Computed values

Calculations on TaNb2CN2 in C2/m (at 12 GPa) with DFT (PBE) yield a DOS within ~0.4 eV of E_F of 0.409 states/eV per atom.
Calculations on TaGe in F-43m with rSCAN yield a volume per atom of 24.7 Å3/atom.
With rev-vdW-DF2, we obtain for SnPt2S6 in P-31m ((0001)-plane biaxial strain: -1%) a hole effective mass (harmonic mean over directions) of 0.735 m₀, a strain energy E_s of 2.383 meV atom⁻¹ and a mean biaxial stress (tension positive) of -1.834 GPa.
Calculations on FeCoNi in P3m1 (strained +3.6% in shear between [0001] and [1-100]) with RPBE yield a net magnetization of 1.64 Bohr magnetons per atom. In the lab, unstrained Fe0.333Co0.333Ni0.333 (alloy, Fm-3m) shows a saturation moment per atom of 1.702 μB (5 K, SQUID magnetometry).
Calculations on In4P2AsSb in P-4m2 (+0.75% biaxial strain in the (001) plane) with MACE-MPA-0 (machine-learned potential) yield a strain energy E_s of 0.611 meV atom⁻¹ and a mean biaxial stress (tension positive) of 0.440 GPa.
Calculations on Ga5AlN6 in R3 (-2.4% biaxial strain in the (0001) plane) with HSE06@PBE yield a calculated electronic band gap of 3.69 eV.
Calculations on ScInGa2O6 in R3 ((0001)-plane biaxial strain: -1.5%) with r2SCAN meta-GGA yield an electron effective mass of 0.32 m₀.
Calculations on CaPd5 in P6/mmm with DFT (PBEsol) (remark: without LO-TO splitting) yield a highest phonon wavenumber at q = 0 (without LO–TO splitting) of 282 cm⁻¹.
Calculations on vacancy-ordered double perovskite Cs2SnCl6 in Fm-3m with DFT (PBEsol) yield a volume per atom of 30.7 Å3/atom. When it is measured, the volume is 30.78 Å³/atom (diffraction).
Calculations on ScBN2 in P-6m2 with DFT-LDA yield a DOS within ~0.2 eV of E_F of 0.427 states/eV per atom and an average Fermi velocity of 1.757 10⁵ m/s.
Calculations on SiO2 in P6_422 (+1.5% [1-100] uniaxial strain) with DFT (PBE) (remark: doubtful) yield a hole effective mass (harmonic mean over directions) of 2.530 m₀.
With DFT (PBEsol), we obtain for Sn3Ge4Si5 in P3m1 ((0001) plane strained biaxially by -1.5%, remaining dimensions unchanged) a mean nearest-neighbour distance of 2.443 Å, a shortest Si nearest-neighbour distance of 2.358 Å and a distance from Si to its farthest first-shell neighbor of 2.513 Å.
With MACE-MPA-0 (machine-learned potential), we obtain for PbFCl in P4/nmm (in the BaFCl lattice) (remark: without LO-TO splitting) a highest phonon wavenumber at q = 0 (without LO–TO splitting) of 274 cm⁻¹.
With DFT (PBEsol), we obtain for Cu2PbO2 in C2/c a volume per atom of 14.5 Å3/atom. Measurements on it find a volume of 15.08 Å³/atom (diffraction).
Calculations on HgMg4S3Se2 in R3m with DFT (PBEsol) yield a volumetric mass density of 3.743 g/cc, a mean nearest-neighbour distance of 2.486 Å, a lattice parameter a of 4.108 Å, a unit-cell parameter c of 50.25 Å and a ⟨d⟩ from the Mg site to its 4 NNs of 2.499 Å.
Calculations on YLuCl6 in C2 (-0.5% [100] uniaxial strain) with PBE+D3(BJ) (remark: without LO-TO splitting) yield a highest phonon wavenumber at q = 0 (without LO–TO splitting) of 262 cm⁻¹.
With DFT (PBE), we obtain for FeB-type TiSi in Pnma (-1.5% biaxial strain in the (001) plane) a volume per atom of 14.6 Å3/atom.
With DFT-LDA, we obtain for ZrSiC2 in P3m1 (remark: doubtful: the cell is unstable against strain in DFT) an elastic tensor component C11 of 297.1 GPa, an elastic tensor component C12 of 103.7 GPa, an elastic tensor component C13 of 110.9 GPa, an elastic tensor component C33 of 354.5 GPa and an elastic tensor component C44 of -15.01 GPa.
With DFT (PBE), we obtain for ZnSiN2 in P3m1 ((0001)-plane biaxial strain: -1.2%) a lattice parameter a of 3.036 Å, a unit-cell parameter c of 5.298 Å, a volumetric mass density of 4.771 g/cc, a mean nearest-neighbour distance of 1.784 Å, a shortest Zn nearest-neighbour distance of 1.951 Å and a distance from Zn to its farthest first-shell neighbor of 2.118 Å.
Calculations on PtCoNi2 in R3m with DFT (PBEsol) yield a DOS within ~0.2 eV of E_F of 1.311 states/eV per atom, an average Fermi velocity of 2.876 10⁵ m/s, a spin polarization near E_F of -72.67 % and a largest local spin magnetic moment μ_spin of 1.913 μB.
With r2SCAN meta-GGA, we obtain for MgZnS2 in Cm ((001)-plane biaxial strain: -1.2%) a volume per atom of 20.7 Å3/atom.
Calculations on anti-CdCl2-type Cs2O in R-3m with DFT (PBE) yield an electron effective mass of 0.36 m₀.
With PET-OMat-S (machine-learned potential), we obtain for In2S3 in R-3m (remark: doubtful: it includes the strain energy of another functional's geometry) a ΔE_f of -0.52 eV per atom. In the lab, In2S3 (SOL-A) shows a formation enthalpy of -85 kcal/mol (298 K).
Calculations on trigonal Se in P3121 with DFT-LDA yield a calculated electronic band gap of 0.78 eV. As measured, it has a band gap of 1.74 eV.
With DFT-LDA, we obtain for Al2TeSe in P3m1 a ΔE_f of -0.47 eV per atom.
With PBE+rVV10L, we obtain for cubic ZrO2 a hole effective mass (harmonic mean over directions) of 0.709 m₀.
With DFT-LDA, we obtain for a sheet of WMoTe4 (+2% biaxial strain in its plane) a conduction band minimum below the vacuum level of 4.08 eV.
Calculations on NiMoP2 in P63/mmc (+2.4% uniaxial strain along [0001]) with r2SCAN meta-GGA yield a lowest optical phonon frequency at Γ (imaginary shown as negative) of 116.5 cm⁻¹.
Calculations on SnGeSi10 in Cm with GFN1-xTB (tight binding) yield a volume per atom of 22.8 Å3/atom.
Calculations on zinc-blende InAs in F-43m (-1% biaxial strain in the (001) plane) with PET-OMat-S (machine-learned potential) (remark: without LO-TO splitting) yield a highest phonon wavenumber at q = 0 (without LO–TO splitting) of 203 cm⁻¹. In experiments on unstrained InAs (F-43m), the highest zone-centre phonon is 215 cm⁻¹ (polycrystal, far-infrared reflectivity).
Calculations on Ba2SrTi3O9 in Amm2 ((001)-plane biaxial strain: +2.4%) with DFT (PBEsol) yield a volume per atom of 12.9 Å3/atom.
With PET-OMAD-S+D3(BJ) (machine-learned potential), we obtain for stannite Cu2MgSnSe4 a ΔE_f of -0.43 eV per atom.